{"formula": "hexagonal diamond Si", "sg": "P6₃/mmc", "case": "+1.5% uniaxial strain along [11-20]", "xc": "PBEsol", "atomic volume [Å3/atom]": 20.2, "experimental value": "unstrained Si (Fd-3m): volume = 20.02 Å³/atom (diffraction)"}
{"formula": "hexagonal CdS", "xc": "r²SCAN+D4", "atomic volume [Å3/atom]": 25.2, "experimental value": "volume = 25.12 Å³/atom (diffraction)"}
{"formula": "Sn₂GeSi", "sg": "P4̄m2", "xc": "SevenNet-l3i5 (machine-learned potential)", "atomic volume [Å3/atom]": 28.0}
{"formula": "LiCu₂Ge", "sg": "Fm3̄m", "xc": "LDA", "atomic volume [Å3/atom]": 11.9, "experimental value": "volume = 12.78 Å³/atom (diffraction)"}